* Al5P2As3 (R3m): SevenNet-0 (machine-learned potential) c<sub>44</sub> 32.18 GPa, isotropic Poisson ratio (VRH) 0.299, calculated Vickers hardness (empirical relation) 5.404 GPa, longitudinal sound speed in the polycrystalline material 6.312 km/s, polycrystalline shear wave velocity 3.381 km/s, Debye temperature from elastic constants 399.0 K
* ordered Cd0.75Hg0.25Se0.125S0.125Te0.75 (#160): PET-MAD-S 1.6 (machine-learned potential) c<sub>44</sub> 10.95 GPa, maximum phonon frequency at Γ (simulation cell) 231.9 cm⁻¹, mixing enthalpy with respect to R3m Cd<sub>3</sub>HgSeTe<sub>3</sub> and R3m Cd<sub>3</sub>HgSTe<sub>3</sub> 0.834 meV per atom, isotropic Poisson ratio (VRH) 0.353, longitudinal sound speed in the polycrystalline material 3.082 km/s, polycrystalline shear wave velocity 1.470 km/s
* Ta8N5 (P4/mmm): PET-MAD-S 1.6 (machine-learned potential) c<sub>44</sub> 81.12 GPa, isotropic Poisson ratio (VRH) 0.311
* CaHfIrZn (F-43m): DFT (PBEsol) c<sub>44</sub> 35.97 GPa, isotropic Poisson ratio (VRH) 0.366, longitudinal sound speed in the polycrystalline material 3.921 km/s, polycrystalline shear wave velocity 1.802 km/s, Debye temperature from elastic constants 229.4 K
* Al<sub>2</sub>AgNi (R3m, No. 160): EAM (force field) (remark: doubtful: it relaxed to a cell whose proportions differ from the given one's by over 8%) c<sub>44</sub> 32.55 GPa, isotropic Poisson ratio (VRH) 0.348, longitudinal sound speed in the polycrystalline material 5.127 km/s, polycrystalline shear wave velocity 2.475 km/s, Debye temperature from elastic constants 332.2 K
* AlGaAsSb (R3m, No. 160): MACE-MPA-0 (machine-learned potential) c<sub>44</sub> 24.04 GPa
* Al3V3N8 (R3): SevenNet-l3i5 (machine-learned potential) c<sub>44</sub> 34.67 GPa
* Sn<sub>3</sub>Ti<sub>2</sub>S<sub>5</sub>Se<sub>5</sub> (P3m1, No. 156): SevenNet-l3i5+D3(BJ) (machine-learned potential) c<sub>44</sub> 11.67 GPa
* AlGaSe<sub>3</sub> (R32, No. 155): DFT (PBE) (remark: doubtful) c<sub>44</sub> 20.70 GPa, isotropic Poisson ratio (VRH) 0.326, longitudinal sound speed in the polycrystalline material 4.532 km/s, polycrystalline shear wave velocity 2.303 km/s, Debye temperature from elastic constants 275.4 K
* beta-Sn<sub>3</sub>N<sub>4</sub>: PET-OMat-S (machine-learned potential) c<sub>44</sub> 20.21 GPa, isotropic Poisson ratio (VRH) 0.376, calculated Vickers hardness (empirical relation) 4.481 GPa, longitudinal sound speed in the polycrystalline material 5.113 km/s, polycrystalline shear wave velocity 2.280 km/s, Debye temperature from elastic constants 297.1 K; vs lab value: Sn3N4 (Fd-3m): Vickers hardness 11 GPa (load 1 N)
* RbCsO<sub>6</sub>Cl<sub>2</sub> (R3m, No. 160): MACE-MPA-0 (machine-learned potential) c<sub>44</sub> 8.43 GPa, maximum phonon frequency at Γ (simulation cell) 928.9 cm⁻¹, isotropic Poisson ratio (VRH) 0.294, longitudinal sound speed in the polycrystalline material 2.709 km/s, polycrystalline shear wave velocity 1.464 km/s, Debye temperature from elastic constants 176.2 K
* PtS (P42/mmc): r2SCAN meta-GGA c<sub>44</sub> 29.09 GPa, isotropic Poisson ratio (VRH) 0.387, longitudinal sound speed in the polycrystalline material 4.364 km/s, polycrystalline shear wave velocity 1.877 km/s, Debye temperature from elastic constants 238.0 K